Task: estimate the DFT-LDA result for SnS (stannous sulfide) (No. 62).
Answer: calculated lowest direct bandgap 0.794 eV
Experimentally, it has a smallest direct gap of 1.28 eV (orthorhombic puckered-layer (Pmcn), 300 K, polarized reflection/transmission).

Task: estimate the PBE+rVV10L result for LuNaSSe (No. 109).
Answer: calculated lowest direct bandgap 1.923 eV

Q: What does GW (G0W0@PBE) give for BaF₂ (barium difluoride) (No. 225) (in the unit cell of SrF₂)?
A: The calculated lowest direct bandgap is 10.43 eV.
When unstrained BaF2 (fluorite, Fm-3m) is measured, the smallest direct gap is 11.0 eV (single crystal, Γ15-Γ1 interband transition, above exciton peak, reflection spectra).

Task: estimate the GFN1-xTB (tight binding) result for willemite-II trisilicon tetranitride (No. 220) (+2.25% shear, axes [001] and [110]).
Answer: calculated lowest direct bandgap 4.835 eV
Experimentally, unstrained Si3N4 (cubic spinel, Fd-3m) has a band gap of 4.8 eV (powder, soft X-ray absorption and emission spectroscopy).

Task: estimate the GW (G0W0@PBE) result for Hf2TiSiO8 (I-4m2) (+2.4% uniaxial strain along [110]).
Answer: calculated lowest direct bandgap 6.133 eV

Task: estimate the r²SCAN result for chalcopyrite copper aluminium ditelluride.
Answer: calculated lowest direct bandgap 1.501 eV
When it is measured, the band gap is 2.06 eV.

Task: estimate the PBE0@PBE result for Ga₂AlN₃ (No. 156) (+4.5% shear, axes [11̄00] and [0001]).
Answer: calculated lowest direct bandgap 3.981 eV
Experimentally, Ga2AlN3 (alloy, P63mc) has a band gap of 4.09 eV (film, photoluminescence peak).

Task: estimate the HSE06@PBE result for InGaS₃ (No. 161) (+1.5% shear, axes [112̄0] and [11̄00]) (remark: doubtful: the step to a band edge, which was taken from another method's bands, may not hold here).
Answer: calculated lowest direct bandgap 1.079 eV
As measured, unstrained InGaS3 (P61) has a band gap of 2.73 eV (imaging spectroscopic ellipsometry).

Q: What does GW (G0W0@PBE) give for Sn₃S₂Se₄ (No. 146) (P = 1.5 GPa)?
A: The calculated lowest direct bandgap is 1.268 eV.

Q: What does r2SCAN+rVV10 give for Ge₂Ga₂O₅ (No. 164)?
A: The calculated lowest direct bandgap is 1.219 eV.

Q: What does HSE give for ordered BaZr₀.₅Ti₀.₅O₃ (No. 25) (P = 9 GPa)?
A: The calculated lowest direct bandgap is 4.054 eV.

Task: estimate the HSEsol result for ordered W₀.₂₅Mo₀.₇₅S₀.₇₅Te₁.₂₅ (No. 8).
Answer: calculated lowest direct bandgap 1.158 eV